Simulation summary

Formula & Symmetry & Case & Theory & Remark & Highest zone-center phonon frequency [cm-1] & lab value \\
\hline
ThSn & Pm-3m & - & PBEsol+SOC & without LO-TO splitting & 118 & - \\
As$_2$BiPZn$_3$ & No. 187 & - & MACE-MPA-0 (machine-learned potential) & without LO-TO splitting & 291 & - \\
nickel monosilicide (NiSi) & No. 59 & uniaxial [010] strain of +2.4% & PET-OMat-S (machine-learned potential) & without LO-TO splitting & 406 & NiSi (Pnma): highest zone-centre phonon 398 cm⁻¹ (film, Raman scattering at room temperature) \\
AsIn$_4$P$_2$Sb & No. 115 & biaxial ε$_∥$ = +0.75%, (001) plane & DFT-PBEsol & without LO-TO splitting & 298 & - \\
ordered TiSi$_{0.5}$Ge$_{0.5}$ & No. 187 & biaxial ε$_∥$ = -2.4%, (0001) plane & optB88-vdW & without LO-TO splitting & 400 & - \\
magnesium oxide (MgO) & - & biaxial ε$_∥$ = +2.4%, (001) plane & DFT-PBEsol & without LO-TO splitting & 445 & unstrained MgO (rocksalt, Fm-3m): highest zone-centre phonon 401 cm⁻¹ (powder, IR absorption) \\
Zn2SnGeN4 & Pc & - & PET-OMat-S (machine-learned potential) & without LO-TO splitting & 683 & - \\
S$_8$Sn$_3$Ti & No. 166 & - & DFT-PBE & without LO-TO splitting & 315 & - \\
ordered Si$_{0.5}$Ge$_{2.5}$N$_4$ & No. 6 & uniaxial [001] strain of +0.75% & PET-OMat-S (machine-learned potential) & without LO-TO splitting & 907 & - \\
half-Heusler LiZnAs & F-43m & - & DFT-PBEsol & without LO-TO splitting & 330 & - \\
CaMg$_2$Sb$_2$ & No. 164 & uniaxial [11$\bar{2}$0] strain of +0.5% & DFT-PBE & without LO-TO splitting & 240 & - \\
NbSe2 & - & sheet, +3.6% biaxial strain in its plane & GFN1-xTB (tight binding) & without LO-TO splitting & 228 & - \\